First-principles data

According to DFT-PBE, Li4PCl (No. 166) has a calculated smallest direct gap of 0.743 eV.

According to DFT-PBEsol, a neutral Ga-site vacancy (V_Ga) (site 1 of 3) in In2Ga3PAs4 (No. 8) (30-atom supercell, elemental reference states) has a defect formation energy of 3.2 eV.

At the DFT-PBE level, the (10-10) surface of Sn2PbS3 (P-3m1) (7.2 Å film) shows an average nearest-neighbor distance of 2.672 Å, an extent of the slab's atomic coordinates along the surface normal of 6.178 Å and a minimum interatomic distance of 2.630 Å.

According to DFT-r2SCAN, neutral interstitial Xe (Xe_i) in Ag3AsO4 (silver arsenate) (No. 218) (calculated in a cell of 32 atoms) has a largest host-atom relaxation distance of 0.998 Å.

According to DFT-PBEsol, neutral Fe on the Sb site (Fe_Sb) in filled skutterudite LaFe4Sb12 (calculated in a cell of 34 atoms) (remark: doubtful) has a total magnetic moment per cell of 1.326 μ_B and a largest atomic spin magnetic moment of 2.534 μ_B.

According to DFT-PBEsol, a (010) slab of HfPdSi (No. 62) (slab thickness = 5.8 Å) has a work function Φ of 4.4 eV.

According to r2SCAN+D3(BJ), an atomically thin sheet of MnS2 (manganese disulfide) (No. 2) (2L) has a calculated band-gap energy of 0.6 eV. As measured, bulk MnS2 (Pa-3) has a band gap of 2.0 eV (approximate value quoted from Zhou et al.).

According to DFT-r2SCAN, Br substituting for Te (next to 3 Ge and 3 In) in GeIn2Te4 (R3m) (25% Br) has a D(E) averaged from about 0.4 eV below to about 0.4 eV above E_F of 0.306 states/eV per atom.

According to DFT-PBEsol, a (11-20) slab of MgZnSe2 (No. 160) (slab thickness = 4.1 Å) has an E_vac − E_VBM of 6.1 eV.

According to DFT (LDA), a film with its surfaces parallel to the (110) planes of V2CB (slab thickness ca. 8 Å, Miller indices {100} referred to the underlying cubic lattice) has a work function Φ of 4.9 eV.

At the revPBE level, AlInN2 (No. 115) shows an isotropic shear modulus μ (Hill approximation) of 71.69 GPa, a Hill-averaged Young's modulus of 184.0 GPa, a ν_VRH of 0.283, a polycrystalline longitudinal elastic wave velocity v_l of 6.705 km s⁻¹, a polycrystalline transverse sound velocity of 3.688 km s⁻¹ and a Debye temperature Θ_D from the average sound velocity of 515.6 K.

According to DFT-PBE, Sc2BiAlO6 (No. 148) has a crystallographic density D_x of 5.531 g/cm^3, an average nearest-neighbor distance of 2.024 Å, a lattice constant a of 5.589 Å, a c-axis length of 14.05 Å and an average bond length from Sc to its 6 closest atoms of 2.161 Å.